Q: What does MACE-MPA-0 (machine-learned potential) give for Ti2Hf3Nb2C7 (space group Imm2)?
A: The lowest Γ-point phonon frequency excluding acoustic modes (imaginary reported as negative) is 99.87 1/cm.

Task: estimate the LDA result for B1 CaSe (-1.2% axial strain in the [111] direction).
Answer: cell volume per atom 24.5 Å^3/atom

Experimentally, Mg0.5Zn0.5O (alloy) has a band gap of 4.5 eV (film).
Q: What does HSE06@PBE give for ordered Mg0.5Zn0.5O (space group P3m1) (+2% (0001) biaxial strain)?
A: The calculated bandgap is 3.42 eV.

Experimentally, unstrained InS (Pnnm) has a highest zone-centre phonon of 317.6 cm⁻¹ (single crystal, 300 K, Raman scattering).
Q: What does PBE+D3(BJ) give for InS (space group P63/mmc) (on the lattice of InSe) (remark: without LO-TO splitting)?
A: The top zone-centre optical mode is 262 1/cm.

Task: estimate the PBEsol result for AgCu2Al3 (space group P2/m).
Answer: average DOS within approximately ±0.2 eV of the Fermi level 0.315 states/eV per atom

Q: What does PBEsol give for La2ScYO6 (space group P21/c)?
A: The cell volume per atom is 14.0 Å^3/atom.

Task: estimate the PBEsol result for Ba2NdSbO6 (space group R-3).
Answer: maximum local spin moment 2.820 Bohr magnetons

Q: What does HSE06@PBE give for a sheet of BiSbI6?
A: The calculated bandgap is 2.94 eV.

Task: estimate the LDA result for ordered Mg0.5Cd0.5Sc2Al (space group R-3m).
Answer: compression modulus 79 GPa

Q: What does PBEsol give for a sheet of SnO (remark: without LO-TO splitting)?
A: The top zone-centre optical mode is 594 1/cm.

Task: estimate the PBE+U result for MgMn3Ge2O8 (space group C2/m).
Answer: lattice constant a 10.69 Å, lattice parameter b 6.234 Å, unit-cell edge length c 5.216 Å and interaxial angle β in the conventional cell 90.20 °

Task: estimate the PBEsol result for Gd2SiMoO8 (space group I-4) (+1.5% biaxial strain in the (001) plane, other dimensions held).
Answer: avg. NN distance r_NN 1.838 Å, min. O–1NN distance 1.680 Å and longest center-to-vertex distance in the O coordination polyhedron 1.786 Å

Task: estimate the PW91 result for Sc2YAlO6 (space group P-6m2) (remark: doubtful: it includes the strain energy of another functional's geometry).
Answer: ΔE_f -3.27 eV atom⁻¹

Q: What does LDA give for HfGeO4 (space group P321) (pressurized to 0.5 GPa)?
A: The calculated bandgap is 3.80 eV.

Task: estimate the PBE result for cubic perovskite PbSnO3.
Answer: shear modulus (VRH average) 79.70 GPa, polycrystalline Young's modulus (Hill) 202.2 GPa, elastic tensor component C11 260.1 GPa, elastic tensor component C12 88.37 GPa, elastic tensor component C44 75.84 GPa and Voigt-Reuss-Hill Poisson ratio ν_VRH 0.269

When unstrained HfSiO4 (amorphous) is measured, the band gap is 6.0 eV.
Q: What does GW (G0W0 from PBE) give for HfSiO4 (space group I-4m2) (+1.5% (001) biaxial strain)?
A: The calculated bandgap is 6.33 eV.